* alpha-PbO2-type SnO<sub>2</sub>: DFT (r2SCAN) theoretical minimum direct band gap 2.09 eV [experiment: SnO2 (Pbcn): band gap = 3.74 eV (film, optical transmission)]
* triclinic AlVO<sub>4</sub> (P-1), neutral O vacancy: DFT (r2SCAN) vacancy-induced change in total magnetic moment 2 Bohr magnetons
* trigonal Ba<sub>4</sub>IrPt<sub>3</sub> (P-3m1): DFT (r2SCAN) formation energy from the elements -0.70 eV/atom
* cation-first junction between GaIn<sub>3</sub>P<sub>2</sub>As<sub>2</sub> and underlying AlGa<sub>3</sub>As<sub>2</sub>Sb<sub>2</sub> held at −0.2% strain: VASP (PBE) (remark: positive if it keeps its carrier in the second material) valence band offset (VBO) 0.420 eV, conduction band offset (CBO) -0.221 eV
* BaAsO2I (Cmcm): hybrid DFT (HSE06) theoretical band gap 3.80 eV
* Ba5Al4Si4H6 (R3m): r²SCAN+rVV10 formation energy from the elements -0.56 eV/atom
* monoclinic NaNi<sub>2</sub>MnO<sub>6</sub> (C2): DFT (r2SCAN) largest site-resolved magnetic moment 2.47 Bohr magnetons, magnetisation μ<sub>0M</sub> 0.00 T, energy by which FM order is favored over the best competing order -32 meV per magnetic atom
* In2O3: In2O3 with 3 O and 1 H added, in charge state −1, structure 7d98ce: our DFT code (PBEsol) energy relative to the initial configuration 0.08 eV
* cubic NiIn<sub>2</sub> (Fm-3m): r²SCAN+rVV10 magnetization M 0.00 μB/atom
* monoclinic AlSbO<sub>4</sub> (P2/c): r²SCAN+rVV10 density 5.93 g cm⁻³, cohesive energy E<sub>c</sub> 5.37 eV/atom
* GdPtPb (P-62m): DFT (r2SCAN) (remark: the magnetic order is undecided) largest site-resolved magnetic moment 7.09 Bohr magnetons, magnetisation μ<sub>0M</sub> 0.00 T, absolute spin polarisation at the Fermi level 0.0 %, energy by which FM order is favored over the best competing order -1 meV per magnetic atom
* bismoclite (BiOCl): DFT (r2SCAN) ε<sub>elec</sub> from r2SCAN 5.54
* cation-first junction between Al<sub>3</sub>InAs<sub>4</sub> and underlying Ge<sub>7</sub>Sn held at +1% strain: DFT (PBEsol) absolute value of the barrier strain 1.09 %
* cubic Os<sub>2</sub>FeSi (Fm-3m): DFT (r2SCAN) theoretical band gap 0.00 eV
* (130)-oriented MAB phase Mo<sub>2</sub>AlB<sub>2</sub> surface: r²SCAN+rVV10 E<sub>vac</sub> − E<sub>F</sub> 4.88 eV
* rhombohedral Zr<sub>6</sub>CCl<sub>12</sub> (R-3): hybrid DFT (HSE06) theoretical minimum direct band gap 1.05 eV
* AcPdGe3 (I4mm), interstitial H: DFT (r2SCAN) H binding energy (one added atom) -0.74 eV, change in cell volume induced by one extra hydrogen atom 5.0 Å3, ΔM<sub>tot</sub> of the cell on adding one H atom 0.00 Bohr magnetons
* T-YTaO<sub>4</sub> (I4<sub>1</sub>/a): DFT (r2SCAN) density 7.48 g cm⁻³, E<sub>hull</sub> (compound itself excluded from the hull) 18 meV/atom, cohesive energy E<sub>c</sub> 7.42 eV/atom [experiment: YTaO4 (phase not stated): density = 7.5 g/cm³ (Nb-activated phosphor)]
* monoclinic Hf<sub>2</sub>Bi (C2/m): r²SCAN+rVV10 mean atomic volume 23.9 A^3/atom
* orthorhombic YPdGe<sub>2</sub> (Immm): DFT (r2SCAN) formation energy from the elements -0.80 eV/atom
* orthorhombic Y<sub>2</sub>O<sub>2</sub>(SeO<sub>3</sub>) (Pnma): r²SCAN+rVV10 mean atomic volume 14.7 A^3/atom
* Cl–Si(μ-O)Si–H surface dimer: VASP (PBE, half hole) shift of the oxygen 1s core level -1.05 eV, Si 2p CLS (left atom) 1.70 eV
* hexagonal CuScSe<sub>2</sub> (P6<sub>3</sub>mc): DFT (r2SCAN) formation energy from the elements -1.28 eV/atom
* tetragonal Sr<sub>2</sub>ZnO<sub>2</sub>Cl<sub>2</sub> (I4/mmm): DFT (r2SCAN) E<sub>b</sub> (hydrogenic donor) 68.78 meV, orbit radius of a donor electron in the hydrogenic model 9.6 Å, static dielectric constant for point-charge screening 11.1
* 35 nm Si:As ([As] = 5×10²⁰ cm⁻³) on Si:In ([In] = 1×10¹⁷ cm⁻³) after a 1235 °C/0.0085 s anneal: r²SCAN solubility by mass action in a pair-diffusion simulation N<sub>active</sub> at the surface 18.4 10¹⁹ cm⁻³
* cubic MnNi<sub>6</sub>Al (Fm-3m): DFT (r2SCAN) density 8.16 g cm⁻³, E<sub>hull</sub> (compound itself excluded from the hull) 16 meV/atom, cohesive energy E<sub>c</sub> 4.64 eV/atom, density of states at the Fermi level 0.54 per eV per atom
* (10-12)-oriented hexagonal LaNiP surface (P6<sub>3</sub>/mmc): RPBE RPBE E<sub>ads</sub>(N<sub>2</sub>, molecular) -0.61 eV
* Ta2SiAs2 (I-4m2): DFT (r2SCAN) magnetization M 0.00 μB/atom
* −2% strained Ru(0001) with a surface layer of Pt and a subsurface layer of Re (T = 170 °C): VASP (RPBE) center of the d band -2.84 eV, lowest exchange energy E<sub>ex</sub> with the second layer 0.86 eV, E<sub>ad</sub> of CO -0.936 eV, ν(M–CO) of atop CO 473 cm⁻¹, C-O bond stretching frequency of CO in the on-top position 2068 cm⁻¹
* rhombohedral Tl<sub>3</sub>ErTeO<sub>6</sub> (R-3c): r²SCAN, with faces that a learned potential relaxed and DFT didn't E<sub>form</sub> of a 5 nm particle from MLFF-relaxed slabs not re-relaxed in DFT -1.476 eV/atom
* tetragonal LaMg<sub>2</sub>Si<sub>2</sub> (P4/mmm): DFT (r2SCAN) mean atomic volume 21.6 A^3/atom
* Lu2Ru (I4/mcm): DFT (PBE) mean atomic volume 22.8 A^3/atom